{"formula": "fcc Ir", "measured": "C44 = 256 GPa (fcc, 298 K)", "xc": "optB88-vdW", "elastic stiffness coefficient c33 [GPa]": 569, "elastic stiffness coefficient c44 [GPa]": 244, "elastic stiffness coefficient c66 [GPa]": 244}
{"formula": "InZr2C MAX phase", "xc": "revPBE", "elastic stiffness coefficient c33 [GPa]": 208, "elastic stiffness coefficient c44 [GPa]": 70.3, "elastic stiffness coefficient c66 [GPa]": 91.9}
{"formula": "FeB-type NiY", "measured": "volume = 20.34 Å³/atom (diffraction)", "xc": "RPBE", "V/N [Å^3/atom]": 21.0}
{"formula": "ThSi2-type BaGe2", "measured": "a = 4.769, c = 14.737 Å (diffraction)", "xc": "DFT (PBE)", "length of lattice vector a [Å]": 4.812, "c lattice constant [Å]": 14.876}